| compound | symmetry | system | expt. | theory | remark | result |
|---|---|---|---|---|---|---|
| hcp nickel | P6$_{3}$/mmc | - | Ni (Fm-3m): volume = 10.94 Å³/atom (293 K, diffraction) | r2SCAN | - | volume 10.6 Å³/atom |
| YAg$_{3}$Te$_{3}$ | R$\bar{3}$ | - | - | a search for surface states (r²SCAN+rVV10) | may differ on a face or cut of like energy; a learned potential puts a cut that couldn't be used 0.06 J/m² lower | calculated band gap narrowing due to unoccupied surface states 0.00 eV; calculated intrusion of filled surface bands into the bulk gap 0.00 eV; calculated total extent of surface states into the band gap 0.00 eV |
| Zn$_{2}$GeTe$_{4}$ | I$\bar{4}$2m | - | - | HSE06 | - | volume 31.4 Å³/atom |
| Bi2(SeO3)2(SeO4) | C2/c | - | - | HSEsol | - | formation enthalpy -0.97 eV atom⁻¹ |
| Cu$_{8}$Ge | I4/mmm | - | - | r²SCAN+rVV10 | - | crystallographic density D$_{x}$ 9.17 g/cm^3; energy above the convex hull of competing phases 4 meV atom⁻¹; atomisation energy per atom 4.12 eV atom⁻¹; density of states at the Fermi level 0.28 per eV per atom |
| ScCrTeO6 | P321 | - | - | r2SCAN | - | formation enthalpy -2.31 eV atom⁻¹ |
| Ag$_{7}$CuCr$_{8}$Hf$_{8}$S$_{32}$ | Fmm2 | - | - | r2SCAN | - | shear modulus μ 29 GPa; modulus of elasticity in tension 79 GPa |
| YZrSn | I4/mmm | - | - | r2SCAN | - | mean specific surface energy of the Wulff polyhedron 1.06 J m-2; flatness of the minimum-surface-energy crystal shape 1.487; elongation of the equilibrium crystal shape 1; nanoparticle formation energy (size 5 nm) -0.440 eV atom⁻¹ |
| Sr$_{3}$Al$_{3}$N$_{5}$ | P$\bar{1}$ | - | - | r2SCAN | - | separation between the STH level and the top of the valence band 0.68 eV; hole self-trapping energy 0.244 eV |
| Li3Rh2Bi2 | R3m | (0001) surface, slab: large | - | RPBE | - | O adsorption energy (RPBE) -0.99 eV; ΔE$_{ads}$(OH) at the RPBE level -1.83 eV; O adsorption energy minus OH adsorption energy (RPBE) 0.84 eV |
| Ag$_{3}$Mn(IO$_{3}$)$_{6}$ | P$\bar{1}$ | - | - | r2SCAN | - | elongation of the equilibrium crystal shape 1.15; flatness of the minimum-surface-energy crystal shape 1.07; Wulff area fraction of the main facet family 20 %; mean specific surface energy of the Wulff polyhedron 0.38 J m-2; nanoparticle formation energy (size 5 nm) -0.410 eV atom⁻¹; Wulff crystal sphericity 0.918 |
| ScTi$_{9}$N$_{9}$ | P$\bar{1}$ | - | - | r2SCAN | - | volume 10.1 Å³/atom |
| MgSn$_{3}$Br$_{8}$ | R$\bar{3}$m | - | - | r²SCAN+rVV10 | - | bulk modulus B$_{0}$ 17 GPa |
| FeCo$_{4}$Ni$_{7}$ | P$\bar{1}$ | - | - | r2SCAN | - | shear modulus μ 104 GPa; modulus of elasticity in tension 268 GPa |
| HfTiC$_{2}$ | R$\bar{3}$m | (10$\bar{1}$4) facet | - | r2SCAN | on (10−14), C next to Hf, H to C | r2SCAN dissociative adsorption energy of CH$_{4}$ (adjacent fragments) 0.62 eV |
| Ba$_{2}$Sb$_{2}$O$_{7}$ | Imma | - | - | DD-RSH-CAM with spin-orbit coupling | - | calculated DD-RSH-CAM direct–fundamental gap difference E$_{g}$,dir − E$_{g}$ 0.36 eV |
| ThNi$_{2}$Si$_{2}$ | P4/nmm | (111) facet, spin-paired calculation | - | r2SCAN | - | surface energy per unit area 1.84 J m-2 |
| n = 3 Ruddlesden–Popper Sr$_{4}$Ti$_{3}$O$_{10}$ | - | Sc atom occupying a Ti lattice site | - | the study of a defect (r²SCAN, against HSE06's band edges, with one trapped carrier's self-interaction removed) | - | defect formation enthalpy at mid-gap E$_{F}$ under the growth conditions most favourable to the defect 0.11 eV |
| Ta3Ge | I-4 | - | - | r2SCAN | - | formation enthalpy -0.31 eV atom⁻¹ |
| Sr$_{2}$CuZn$_{2}$ | Cmcm | - | - | r²SCAN+rVV10 | - | formation enthalpy -0.15 eV atom⁻¹ |
| La2Y2O | P4/mmm | - | - | r2SCAN | - | bulk modulus B$_{0}$ 51 GPa |
| HfV$_{3}$O$_{9}$ | Cc | - | - | r²SCAN+U | - | formation energy of a surface O vacancy 1.82 eV |
| Pb$_{2}$Ti$_{3}$O$_{8}$ | C2/m | - | - | r²SCAN+rVV10 | no self-trapped carrier was found | hole self-trapping energy 0.00 eV |
| LiIn$_{11}$(PF$_{6}$)$_{12}$ | P$\bar{3}$m1 | - | - | r2SCAN | - | crystallographic density D$_{x}$ 3.52 g/cm^3; energy above the convex hull of competing phases 45 meV atom⁻¹; atomisation energy per atom 4.01 eV atom⁻¹ |